First-principles data

At the optB88-vdW level, ordered TiSi0.5Ge0.5 (Pmmm) (at a pressure of 10 GPa) shows a mean density of states in a window of roughly ±0.2 eV centred on EF of 0.554 states/eV per atom.

At the AM05 level, ordered PtGe0.5Si0.5 (P21/m) shows a mean density of states in a window of roughly ±0.2 eV centred on EF of 0.246 states/eV per atom.

At the r2SCAN level, Y2InP3 (P-6m2) shows a mean density of states in a window of roughly ±0.2 eV centred on EF of 0.163 states/eV per atom.

According to PBEsol, Sc3CoB2C2 (Imm2) (biaxial ε∥ = -1%, (010) plane) has a mean density of states in a window of roughly ±0.2 eV centred on EF of 0.642 states/eV per atom, an E_strained − E_unstrained of 1.889 meV/atom and a ⟨σ∥⟩ (tension positive) of -2.653 GPa.

According to optB88-vdW, Zr2V2GeSi (P4mm) has a mean density of states in a window of roughly ±0.2 eV centred on EF of 0.491 states/eV per atom.

According to PBEsol, CrNiAs (P-62m) (+4.5% shear strain between [11-20] and [1-100]) has a mean density of states in a window of roughly ±0.2 eV centred on EF of 0.546 states/eV per atom, a degree of spin polarisation around EF of 45.27 %, a largest local magnetic moment (spin contribution) of 2.776 μB, an E_strained − E_unstrained of 4.770 meV/atom and a shearing stress (τ) of 2.769 GPa. In the lab, unstrained CrNiAs (P-62m) shows an ordered moment of 1.25 μB (powder, for Cr, neutron diffraction).

At the RPBE level, Pb2TiNbO6 (P4/mmm) shows a mean density of states in a window of roughly ±0.2 eV centred on EF of 0.252 states/eV per atom, a degree of spin polarisation around EF of 13.06 % and a largest local magnetic moment (spin contribution) of 0.237 μB.

At the RPBE+D3 level, GaSe (Fm-3m) shows a mean density of states in a window of roughly ±0.2 eV centred on EF of 0.433 states/eV per atom, an average electron speed at the Fermi level of 9.347 10⁵ m/s and an energy per atom referenced to the P63mc structure of 186.1 meV/atom.

According to r²SCAN+D3(BJ), zinc metagermanate (R3m) (at the lattice parameters of ZnSiO3) has a mean density of states in a window of roughly ±0.2 eV centred on EF of 0.116 states/eV per atom.

According to PBE, CsCl-type nickel monoaluminide has a mean density of states in a window of roughly ±0.2 eV centred on EF of 0.431 states/eV per atom.

At the PBEsol level, Zn5Sb (R32) shows a mean density of states in a window of roughly ±0.2 eV centred on EF of 0.284 states/eV per atom.

At the LDA level, HfRuTiN3 (P3m1) shows a mean density of states in a window of roughly ±0.2 eV centred on EF of 0.438 states/eV per atom.

According to PBE, gadolinium cuprate (I4/mmm) (biaxial ε∥ = +1.5%, (001) plane) (remark: doubtful) has a mean density of states in a window of roughly ±0.2 eV centred on EF of 0.123 states/eV per atom and a degree of spin polarisation around EF of 14.51 %.

At the r2SCAN level, Ag5CuSn2 (Pm) shows a mean density of states in a window of roughly ±0.2 eV centred on EF of 0.255 states/eV per atom.

According to PBE, ReRu (P-3m1) has a mean density of states in a window of roughly ±0.2 eV centred on EF of 0.794 states/eV per atom and an average electron speed at the Fermi level of 5.470 10⁵ m/s.

According to PBE, Al2CS (R-3m) (+0.5% uniaxial strain parallel to [1-100]) has a mean density of states in a window of roughly ±0.2 eV centred on EF of 0.036 states/eV per atom, an E_strained − E_unstrained of 0.292 meV/atom and an applied uniaxial stress (σ > 0 for tension) of 1.604 GPa.